Calculated properties

Zr3N3SCl [R-3m] by r²SCAN+rVV10 → enthalpy of formation -2.10 eV/atom
B₃TiV [Pmma] by r2SCAN → enthalpy of formation -1.02 eV/atom
La2CoO4 [I4/mmm] by PBE+U → enthalpy of formation -2.97 eV/atom
GaPt₂SiU [I4mm] by r2SCAN → enthalpy of formation -0.79 eV/atom
potassium perchlorate [Cmcm] by PBE → enthalpy of formation -0.63 eV/atom; vs lab value: KClO4 (Pnma): formation enthalpy = -432.75 kJ/mol (298 K)
NaO₆SbTe [P312] by r2SCAN → enthalpy of formation -1.47 eV/atom
H₁₂Li₅Pt₂ [C2] by r2SCAN → enthalpy of formation -0.36 eV/atom
Br₄CaCs₂ [Pbam] by r²SCAN+rVV10 → enthalpy of formation -2.16 eV/atom
NaCuFe2S4 [Cm] by r2SCAN → enthalpy of formation -0.69 eV/atom
At₆K₂Pt [P4/mnc] by r²SCAN+rVV10 → enthalpy of formation -0.71 eV/atom
MgMn₃Sn₂ [P4mm] by r2SCAN → enthalpy of formation -0.08 eV/atom
IrZnAl [Fdd2] by r2SCAN → enthalpy of formation -0.63 eV/atom
CmRu2Si2 [I4/mmm] by r2SCAN → enthalpy of formation -0.90 eV/atom
Hg₂Li₄Mg₃ [C2/m] by r2SCAN → enthalpy of formation -0.22 eV/atom
CeLi₂N₂ [P3̄m1] by r2SCAN → enthalpy of formation -1.12 eV/atom
Fe₃Rh₅ [Im3̄m] by r2SCAN → enthalpy of formation -0.07 eV/atom
Ni₂Th [I4₁/amd] by r2SCAN → enthalpy of formation -0.38 eV/atom
CuGaMg [P6̄2m] by r2SCAN → enthalpy of formation -0.16 eV/atom
antifluorite sodium selenide by r²SCAN+rVV10 → enthalpy of formation -1.25 eV/atom; vs lab value: formation enthalpy = -342 kJ/mol (298 K, thermochemical tables)
CuI₆InRb₂ [R3] by r²SCAN+rVV10 → enthalpy of formation -0.94 eV/atom
Cs2LiAsO4 [I-4] by r2SCAN → enthalpy of formation -1.91 eV/atom
AuCoTe₄ [P2/m] by r2SCAN → enthalpy of formation -0.12 eV/atom
BaTl₂ [Imma] by r2SCAN → enthalpy of formation -0.50 eV/atom
CeFrO₇V₂ [R3m] by r2SCAN → enthalpy of formation -2.87 eV/atom
half-Heusler CoSnTa [F4̄3m] by r²SCAN+rVV10 → enthalpy of formation -0.27 eV/atom
Ni₆SeSnTe [I4mm] by r2SCAN → enthalpy of formation -0.19 eV/atom
Cd₂MgS₃ [Cmc2₁] by r²SCAN+rVV10 → enthalpy of formation -1.07 eV/atom
Li5Sc2Cu5Al3 [P3m1] by PBE → enthalpy of formation -0.26 eV/atom
Tl2Hf(BO3)2 [R-3m] by r²SCAN+rVV10 → enthalpy of formation -2.50 eV/atom
FeOsSi₂ [P4/mmm] by r2SCAN → enthalpy of formation -0.25 eV/atom
BeCe₃Si₅ [P6̄2m] by PBE → enthalpy of formation -0.65 eV/atom
Ni6Ge2As [P-62m] by r2SCAN → enthalpy of formation -0.25 eV/atom